Crystal; Symmetry; System; lab value; Theory; Remark; Result
Br4 Cl2 Pd1 Rb2; I4/mmm, no. 139; -; -; r2SCAN+D3(BJ); -; "calculated largest eigenvalue gap in the neighborhood of the Fermi level 0.545 eV; calculated HOMO-LUMO gap 0.545 eV"
Cl3 N3 Ti1; P-1, no. 2; -; -; MN15; -; "calculated largest eigenvalue gap in the neighborhood of the Fermi level 5.293 eV; calculated HOMO-LUMO gap 5.293 eV"
Bi4 Ge1 Se7; P-3m1, no. 164; Se-site Br (site 1 of 4), 1 out of 21; -; HSE06; -; "calculated largest eigenvalue gap in the neighborhood of the Fermi level 0.452 eV; calculated HOMO-LUMO gap 0.000 eV"
Cl2 F2 Pd1 Rb2; Cmmm, no. 65; -; -; vdW-DF2; -; "calculated largest eigenvalue gap in the neighborhood of the Fermi level 1.899 eV; calculated HOMO-LUMO gap 1.514 eV"
YAlGeO5; Pbam; Ga substituting for Ge, 1 in 4; -; HSE06; -; "calculated largest eigenvalue gap in the neighborhood of the Fermi level 5.282 eV; calculated HOMO-LUMO gap 0.000 eV; total spin moment per cell 1 μB; maximum spin magnetic moment on a single atom 0.380 μB"
Al3 Ga3 N7 Sc1; Cm, no. 8; Al-site Zn (site 2 of 3), 1 out of 9; -; PBEsol0; -; "calculated largest eigenvalue gap in the neighborhood of the Fermi level 2.817 eV; calculated HOMO-LUMO gap 1.815 eV; total spin moment per cell 1 μB; maximum spin magnetic moment on a single atom 0.556 μB"
Mo3 S2 Se1 Te3; Cm, no. 8; Mo-site vanadium (next to 1 S, 2 Se and 3 Te), 1 out of 15; -; HSE06; -; "calculated largest eigenvalue gap in the neighborhood of the Fermi level 0.989 eV; calculated HOMO-LUMO gap 0.000 eV"
As2 Cl1 Cu2 F9; P1, no. 1; near pair; -; HSE06+D3(BJ); "not the ground state; doubtful"; calculated largest eigenvalue gap in the neighborhood of the Fermi level 3.952 eV
Br9 Nb2 S4 Tl5; C2/m, no. 12; Tl-site Pb (6-fold site), 1 out of 10; -; HSE06; -; "calculated largest eigenvalue gap in the neighborhood of the Fermi level 2.388 eV; calculated HOMO-LUMO gap 0.000 eV"
La2Cd2PSbO2; P4mm; neutral La vacancy (site 1 of 2), 32-atom cell; -; PBEsol; -; "calculated largest eigenvalue gap in the neighborhood of the Fermi level 1.068 eV; calculated HOMO-LUMO gap 0.000 eV"
MgMn2O4; Fddd; Ti substituting for Mn, 1 in 8; -; r2SCAN+rVV10; -; "calculated largest eigenvalue gap in the neighborhood of the Fermi level 0.295 eV; calculated HOMO-LUMO gap 0.117 eV"
Br4 Rb2 Se1; I4/mmm, no. 139; -; -; HSE06; -; "calculated largest eigenvalue gap in the neighborhood of the Fermi level 2.983 eV; calculated HOMO-LUMO gap 2.983 eV"
Na5 Np1 O6; C2/m, no. 12; O-site Cl (site 1 of 2), 1 out of 18; -; HSE06; doubtful; calculated largest eigenvalue gap in the neighborhood of the Fermi level 2.745 eV
zinc-blende boron arsenide; -; B-site Cd, 1 out of 27; undoped BAs (cubic, F-43m): band gap = 1.81 eV; HSE06; -; "calculated largest eigenvalue gap in the neighborhood of the Fermi level 1.319 eV; calculated HOMO-LUMO gap 0.000 eV"
Hf2 Pt1 S6; P-3m1, no. 164; neutral vacant Hf site, 36-atom host supercell; -; DSH; -; "calculated largest eigenvalue gap in the neighborhood of the Fermi level 0.423 eV; calculated HOMO-LUMO gap 0.000 eV"
Ag3 Cs3 P2; R-3m, no. 166; -; -; TASK; -; "calculated largest eigenvalue gap in the neighborhood of the Fermi level 2.352 eV; calculated HOMO-LUMO gap 2.352 eV"
wurtzite CdTe; P63mc; Cu substituting for Cd, 1 in 18; CdTe (wurtzite, P63mc): band gap = 1.53 eV (nanostructure, micro-photoluminescence); HSE06; -; "calculated largest eigenvalue gap in the neighborhood of the Fermi level 1.476 eV; calculated HOMO-LUMO gap 0.000 eV"
Ba1 S4 Ti1; C2/c, no. 15; Ti-site Zr, 1 out of 8; -; HSE06; -; "calculated largest eigenvalue gap in the neighborhood of the Fermi level 2.353 eV; calculated HOMO-LUMO gap 2.353 eV"
Hg1 S2 Zn1; R3m, no. 160; neutral Hg-on-Zn antisite, 28-atom host supercell; -; TM; -; "calculated largest eigenvalue gap in the neighborhood of the Fermi level 0.449 eV; calculated HOMO-LUMO gap 0.449 eV"
SrTi2O5; C2; neutral Ti vacancy (site 3 of 3), 48-atom cell; -; B3LYP; -; "calculated largest eigenvalue gap in the neighborhood of the Fermi level 2.526 eV; calculated HOMO-LUMO gap 2.526 eV; total spin moment per cell 2 μB; maximum spin magnetic moment on a single atom 0.881 μB"
B20 RuGe; P2_13, no. 198; -; band gap = 0.15 eV (B20 cubic, ceramic, electrical resistivity); HSE06; -; "calculated largest eigenvalue gap in the neighborhood of the Fermi level 0.631 eV; calculated HOMO-LUMO gap 0.631 eV"
t-lanthanum vanadate; -; vanadium-site Ir, 1 out of 6; LaVO4 (P21/c): optical gap = 3.4 eV (roughly, from a Tauc plot that assumes an indirect gap, at room temperature, by diffuse reflectance, on a polycrystal); r²SCAN; -; "calculated largest eigenvalue gap in the neighborhood of the Fermi level 1.611 eV; calculated HOMO-LUMO gap 0.706 eV"
Al4 O7 V1; Cmcm, no. 63; neutral vacant O site (site 3 of 3), 24-atom host supercell; -; r2SCAN0; -; "calculated largest eigenvalue gap in the neighborhood of the Fermi level 4.219 eV; calculated HOMO-LUMO gap 4.219 eV; total spin moment per cell 6 μB; maximum spin magnetic moment on a single atom 2.475 μB"
Rb2Mn3Se4; Ibam; neutral Rb interstitial, 36-atom cell; -; HSE06; not the ground state; "calculated largest eigenvalue gap in the neighborhood of the Fermi level 1.486 eV; calculated HOMO-LUMO gap 0.544 eV; total spin moment per cell 59 μB; maximum spin magnetic moment on a single atom 4.553 μB"
Cd4 Te5 Zn1; Cm, no. 8; Te-site Bi (site 3 of 5), 1 out of 15; undoped Cd4 Te5 Zn1 (alloy, F-43m): band gap = 1.57 eV (300 K, optical transmission cut-on); HSE06; -; "calculated largest eigenvalue gap in the neighborhood of the Fermi level 1.176 eV; calculated HOMO-LUMO gap 0.000 eV"
Bi4 O11 V2; P-1, no. 2; neutral vacant O site (site 5 of 6), 34-atom host supercell; -; HSE06; -; "calculated largest eigenvalue gap in the neighborhood of the Fermi level 2.117 eV; calculated HOMO-LUMO gap 2.117 eV; total spin moment per cell 2 μB; maximum spin magnetic moment on a single atom 1.530 μB"
Bi2 O9 Si3; P6_3/m, no. 176; -; -; HSE06; -; "calculated largest eigenvalue gap in the neighborhood of the Fermi level 5.035 eV; calculated HOMO-LUMO gap 5.035 eV"
FrCuCl3; C2/c; -; -; r2SCAN+rVV10; -; "calculated largest eigenvalue gap in the neighborhood of the Fermi level 3.498 eV; calculated HOMO-LUMO gap 0.832 eV"
NiC4N6 (nickel(II) dicyanamide); P4_2/mnm, no. 136; C-site Ga, 1 out of 16; -; r2SCAN+rVV10; -; "calculated largest eigenvalue gap in the neighborhood of the Fermi level 1.220 eV; calculated HOMO-LUMO gap 1.220 eV"
Pt3 S8 Sn1; -; neutral vacant S site (site 2 of 4) in a sheet, 36-atom host supercell; -; PBEsol; -; "calculated largest eigenvalue gap in the neighborhood of the Fermi level 0.779 eV; calculated HOMO-LUMO gap 0.779 eV"
B-tantala; -; Ta-site Ga, doped with 25% gallium; undoped Ta2O5 (phase not stated): band gap = 4.0 eV; HSE12s; -; "calculated largest eigenvalue gap in the neighborhood of the Fermi level 3.049 eV; calculated HOMO-LUMO gap 3.049 eV; total spin moment per cell 2 μB; maximum spin magnetic moment on a single atom 0.759 μB"
S2 Te1 Zn3; Imm2, no. 44; -; -; HSEsol; -; "calculated largest eigenvalue gap in the neighborhood of the Fermi level 1.970 eV; calculated HOMO-LUMO gap 1.970 eV"